First-principles data

Crystal & Space group & System & Functional & Remark & Workfunction [eV] & measured \\
\hline
Sc2Ag2C & - & (11-20) film, about 10 Å thick (on the ordered crystal's own axes), with Mg for the outermost Sc & r2SCAN meta-GGA & - & 3.88 & - \\
(110)-oriented RhMo$_2$V$_3$ surface & P4/mmm & film 6.4 angstroms in thickness & r2SCAN+SOC & - & 4.71 & - \\
(101)-oriented ordered Ba$_{2.5}$Ca$_{0.5}$Mg$_2$ surface & P4/mmm & film 4.2 angstroms in thickness & N12 & - & 2.41 & - \\
Hf3Al2 & P42/mnm & (100) surface, 7.5 Å film & DFT (PBEsol) & - & 3.84 & - \\
(010)-oriented Ni$_2$Ti$_3$Zr$_2$ surface & C2/m & film 9.7 angstroms in thickness & r2SCAN+rVV10 & - & 3.88 & - \\
Zr2GaN & R3m & (11-20) surface, 8.1 Å film & DFT-LDA & - & 3.28 & - \\
Mg3Sc4Ru & P4/mmm & (110) surface, 4.5 Å film & r2SCAN meta-GGA & - & 3.37 & - \\
(101)-oriented Ru$_2$MoTi$_3$ surface & P4/mmm & film 11.6 angstroms in thickness & BEEF-vdW & - & 3.98 & - \\
(101)-oriented L10 PtV surface & - & film 15.4 angstroms in thickness & HSE06 hybrid DFT & - & 4.94 & - \\
(100)-oriented ordered Ta$_{0.5}$Nb$_{0.5}$W$_3$ surface & Imm2 & film 7.9 angstroms in thickness & r2SCAN meta-GGA & - & 4.16 & - \\
Sn$_2$Sc$_6$O & - & slab cut parallel to the (0001) plane, film thickness ~10 Å, plane indexed on the ordered lattice, Ga replacing the outermost Sc atoms & HSE06 hybrid DFT & - & 3.82 & - \\
Mn3Fe2Co2 & R-3m & (11-20) surface, 6.1 Å film & DFT (PBEsol) & doubtful & 4.29 & - \\
(001)-oriented Zr$_8$La surface & I4/mmm & film 6.8 angstroms in thickness & DFT (PBEsol) & - & 3.54 & - \\
(100)-oriented TiHf$_2$N surface & Immm & film 11.3 angstroms in thickness & r2SCAN meta-GGA & - & 2.85 & - \\
Zn$_6$AgAu$_8$ & - & slab cut parallel to the (0001) plane, film thickness ~11 Å, plane indexed on the ordered lattice, Pd replacing the outermost Au atoms & WC & doubtful: the k-mesh, or the interpolation on it, may be too coarse & 4.55 & - \\
(10-10)-oriented CuHf$_6$Te$_2$ surface & P-62m & film 13.0 angstroms in thickness & vdW-DF3-opt1 & - & 3.93 & - \\
Sc3BiTe2 & - & (001) film, about 12 Å thick (on the ordered crystal's own axes), with Se for the outermost Te & DFT (PBEsol) & - & 3.09 & - \\
(010)-oriented arsenopyrite-type IrN$_2$ surface & - & film 7.3 angstroms in thickness & TPSS & - & 4.86 & - \\
(100)-oriented Nb$_2$Hf$_2$CN$_2$ surface & Imm2 & film 4.4 angstroms in thickness & DFT (PBEsol) & - & 3.20 & - \\
InAg$_2$Sr$_2$ & - & slab cut parallel to the (101) plane, film thickness ~9 Å, plane indexed on the ordered lattice, Ba replacing the outermost Sr atoms & HSE06 hybrid DFT & - & 2.36 & - \\
(311)-oriented Cu3Au-type InPt$_3$ surface & - & film 4.8 angstroms in thickness & r2SCAN+SOC & - & 4.84 & - \\
ordered Hf$_{0.6}$Ti$_{0.4}$S$_{0.8}$Se$_{1.2}$ & - & neutral Vac$_{\mathrm{Ti}}$ (next to 4 S and 2 Se) in a sheet, 30 atoms/cell & r2SCAN meta-GGA & doubtful: the cell, or its vacuum, may be too small for this result & 6.36 & - \\
LaFe2Si & R3m & (11-20) surface, 5.9 Å film & HSE12s & doubtful & 3.57 & - \\
InTe & - & neutral Vac$_{\mathrm{In}}$ in a sheet, 36 atoms/cell & r2SCAN meta-GGA & - & 5.44 & - \\
(10-11)-oriented InZn$_2$Ba$_4$ surface & R-3m & film 9.8 angstroms in thickness & HSE06 hybrid DFT & - & 2.15 & - \\
W3MoC4 & - & (100) film, about 7 Å thick ({11-20} on the underlying hexagonal axes), with V for the outermost Mo & DFT (PBEsol) & - & 4.60 & - \\
(100)-oriented Al$_3$Ag surface & Pmmn & film 7.3 angstroms in thickness & DFT (PBEsol) & - & 4.13 & - \\
TaSe2 & R-3m & sheet, 2 layers & optB88-vdW & - & 4.98 & TaSe2 (P63/mmc): work function = 5.5 eV (film, 4 layers, in-situ ultraviolet photoemission) \\
ZnMg$_2$Si & - & slab cut parallel to the (010) plane, film thickness ~8 Å, plane indexed on the ordered lattice, Cd replacing the outermost Mg atoms & HSE06 hybrid DFT & - & 4.49 & - \\
(11-20)-oriented Ni$_2$PtCo$_3$ surface & P3m1 & film 3.8 angstroms in thickness & DFT (PBEsol) & - & 4.81 & - \\
(10-10)-oriented hcp Ba surface & - & film 7.5 angstroms in thickness & HSE06 hybrid DFT & - & 2.35 & Ba (bcc, Im-3m): work function = 2.49 eV (polycrystal) \\
Au$_8$Pd$_2$Y & - & slab cut parallel to the (100) plane, film thickness ~7 Å, plane indexed on the ordered lattice, Cu replacing the outermost Au atoms & HISS & doubtful & 4.68 & - \\